Experiment gives HfO2 (P21/c) a volume of 11.53 Å³/atom (diffraction). At the r2SCAN meta-GGA level, HfO2 (space group R-3) shows an atomic volume of 12.4 A^3/atom.
At the r²SCAN+rVV10 level, the titanium tantalum silicide TiTa2Si6 (space group C222, #21) shows an atomic volume of 14.2 A^3/atom.
At the r2SCAN meta-GGA level, Er2Pt9Ga3 (space group I4/mmm) shows an atomic volume of 15.9 A^3/atom.
According to r2SCAN meta-GGA, Ca2MgIr2 intermetallic (space group Immm, #71) has an atomic volume of 21.4 A^3/atom.
According to r2SCAN meta-GGA, Sc2CoGa intermetallic (space group P4/mmm, #123) has an atomic volume of 17.3 A^3/atom.
According to r2SCAN meta-GGA, the magnesium hafnium nitride MgHf3N (space group P-3m1, #164) has an atomic volume of 18.2 A^3/atom.
According to r²SCAN+U+rVV10, Ca2CuO2I2 (space group P4/mcc) has an atomic volume of 22.3 A^3/atom.
At the r²SCAN+rVV10 level, ZnCs6As2Se (space group R-3m, #166) shows an atomic volume of 45.6 A^3/atom.
According to r2SCAN meta-GGA, Sc7C2O6 (space group R-3m, #166) has an atomic volume of 11.6 A^3/atom.
As measured, SrSiN2 (P21/c) has a volume of 13.71 Å³/atom (150 K, diffraction). According to r2SCAN meta-GGA, SrSiN2 (space group P21/c, #14) has an atomic volume of 13.8 A^3/atom.
According to HSEsol, Hg8Cu16Si7PoTe32 (space group Cm, #8) has an atomic volume of 27.9 A^3/atom.
At the r2SCAN meta-GGA level, CaHf(BO3)2 (space group R-3) shows an atomic volume of 11.2 A^3/atom.
In the lab, Pr2SiO4Te (Pbcm) shows a volume of 16.14 Å³/atom (diffraction). According to r2SCAN meta-GGA, orthorhombic Pr2SiO4Te has an atomic volume of 16.4 A^3/atom.
Experiment gives Ag (Fm-3m) a volume of 17.05 Å³/atom (293 K, diffraction). According to r²SCAN+rVV10, Ag (space group C2/m) has an atomic volume of 18.4 A^3/atom.
According to r2SCAN meta-GGA, LuOF (lutetium oxyfluoride) (space group R-3m, #166) has an atomic volume of 12.5 A^3/atom.
When GeTe (Fm-3m) is measured, the volume is 26.81 Å³/atom (diffraction). At the r2SCAN meta-GGA level, GeTe (space group R-3m) shows an atomic volume of 30.0 A^3/atom.
According to r2SCAN meta-GGA, Ta2Au2C (space group P-3m1) has an atomic volume of 15.4 A^3/atom.
In the lab, KBiSe2 (R-3m) shows a volume of 30.22 Å³/atom (298 K, diffraction). According to r²SCAN+rVV10, the potassium bismuth selenide KBiSe2 (space group C2/c, #15) has an atomic volume of 29.9 A^3/atom.
According to r2SCAN meta-GGA, the scandium hafnium nitride Sc2Hf6N9 (space group P-31m, #162) has an atomic volume of 12.2 A^3/atom.
Experiment gives NaMgSb (P4/nmm) a volume of 27.57 Å³/atom (diffraction). At the r²SCAN+rVV10 level, NaMgSb (space group P4/nmm) shows an atomic volume of 27.0 A^3/atom.
According to r2SCAN meta-GGA, Ni16Ge15Sb (space group Pm, #6) has an atomic volume of 13.6 A^3/atom.
According to r2SCAN meta-GGA, Ba2Sr3O9 (space group C2/m, #12) has an atomic volume of 15.7 A^3/atom.
According to r2SCAN meta-GGA, Zn9InC10N20 (space group P1, #1) has an atomic volume of 13.3 A^3/atom.
According to r2SCAN meta-GGA, ScAl (space group I-4) has an atomic volume of 19.3 A^3/atom.